Computed values

| Formula | Space group | Functional | Volume [Å3/atom] | lab value |
|---|---|---|---|---|
| KY(TeO3)2 | Pnma | r²SCAN+D3 | 17.0 | volume 17.39 Å³/atom (298 K, diffraction) |
| tin tetrafluoride | I4/mmm | PBE+D3 | 14.0 | volume 13.01 Å³/atom (diffraction) |